DFT results

According to SG4, HfTe3 (P4/nmm) has a formation energy of -0.31 eV/atom.
According to PET-OMAD-S+D3(BJ) (machine-learned potential), Mo2SSe3 (#31) has a formation energy of -0.79 eV/atom.
At the PET-OMat-S (machine-learned potential) level, RuCuAl2 (#123) shows a formation energy of -0.52 eV/atom.
When As2Se3 (P21/c) is measured, the formation enthalpy is -85.9 kJ/mol (at 298 K, by fluorine combustion calorimetry). At the DFT (r2SCAN) level, As2Se3 (#164) (remark: doubtful: it includes the strain energy of another functional's geometry) shows a formation energy of -0.08 eV/atom.
According to PET-MAD-S 1.6 (machine-learned potential), YPd2Sn2 (#139) has a formation energy of -0.69 eV/atom.
At the DFT-PBEsol level, RuNiPtAl (#216) shows a formation energy of -0.20 eV/atom.
According to DFT-PBEsol, Mn4Ir2Co (#166) has a formation energy of 0.24 eV/atom.
At the DFT (r2SCAN) level, NbW3Se7Te (#156) (remark: doubtful: it includes the strain energy of another functional's geometry) shows a formation energy of -0.63 eV/atom.